Calculated properties

1. IrCu2Al3 (space group C2/m), Ge substituting for Al (14-fold site), 1 in 12: PBEsol substitution energy 1.5 eV
2. wolframite-type scandium tantalate(001) surface (space group P2/c), film thickness 7.7 Å: RPBE (remark: doubtful: it includes the strain energy of another functional's geometry) surface energy 1.2 J/m2
3. orthorhombic W2MoSi6(001) surface (space group C222), film thickness 6.6 Å: PBEsol surface energy 2.3 J/m2
4. orthorhombic ZrGeO4 (zirconium germanate) (space group Cmmm): PBEsol bulk modulus 218 GPa [experiment: ZrGeO4 (I41/a): bulk modulus 238 GPa]
5. trigonal ordered Cd0.25Zn0.75S (space group P3m1), neutral Zn vacancy (site 2 of 3), 32-atom simulation cell: PBEsol theoretical widest gap near the Fermi level 1.560 eV, theoretical gap between filled and empty levels 0.000 eV [experiment: Cd0.25Zn0.75S (alloy, P63mc): band gap 3.2 eV (film, optical absorption)]
6. trigonal ordered WS0.25Se1.75 (space group P3m1), substitutional vanadium impurity at the W site (site 1 of 4), 1/12 substitution: MACE-MPA-0+D3(BJ) (machine-learned potential) substitution energy -0.3 eV
7. rhombohedral ordered InP0.5As0.5(11-20) surface (space group R-3m), film thickness 7.8 Å: LDA work function 4.9 eV
8. WReO6 (space group P4/mmm), Nb substituting for W, 1 in 4: r²SCAN (remark: doubtful) density of states within about 0.4 eV of the Fermi level 0.154 states/eV per atom